HSE06 run on SbBO₃ (space group #14) finished: theoretical direct gap E_g^dir = 5.26 eV
HSE06 run on NaAg(CN)2 (space group C2/m) finished: theoretical direct gap E_g^dir = 3.92 eV
HSE06 run on BeLi₂F₄ (space group #122) finished: theoretical direct gap E_g^dir = 10.39 eV
HSE06 run on TiLi₂N₂ (space group #164) finished: theoretical direct gap E_g^dir = 2.59 eV
HSE06 run on Th₂CaI₆ (space group #12) finished: theoretical direct gap E_g^dir = 0.87 eV
r2SCAN+rVV10 run on PbB₂O₃F₂ (space group #7) finished: theoretical direct gap E_g^dir = 5.95 eV
r2SCAN+rVV10 run on VRb₂Cl₄F₂ (space group #12) finished: theoretical direct gap E_g^dir = 1.19 eV
optB86b-vdW run on AlOCl (space group Pmmn) finished: theoretical direct gap E_g^dir = 5.96 eV
PBE run on Al₂RbI₇ (space group #80) finished: theoretical direct gap E_g^dir = 3.64 eV
HSE06 run on BiKSe₂ (space group #166) finished: theoretical direct gap E_g^dir = 2.11 eV [lab value: BiKSe2 (alloy, Fm-3m): band gap = 0.84 eV (diffuse reflectance)]
HSE06 run on ThBi₃O₄F₅ (space group #85) finished: theoretical direct gap E_g^dir = 4.54 eV, theoretical band gap with SOC = 3.67 eV
HSE06 run on Cs2CdIBr3 (space group I4mm) finished: theoretical direct gap E_g^dir = 3.38 eV
HSE06 run on Bi₂Au₂AgK₃ (space group #12) finished: theoretical direct gap E_g^dir = 1.14 eV
HSE06 run on PtPbF₆ (space group #148) finished: theoretical direct gap E_g^dir = 4.45 eV
HSE06 run on SnCsICl₂ (space group #127) finished: theoretical direct gap E_g^dir = 1.09 eV, crystal density = 3.89 g/cm3, E_compound − E_competing phases = 33 meV atom⁻¹
HSE06 run on TlCs₃F₆ (space group #14) finished: theoretical direct gap E_g^dir = 5.99 eV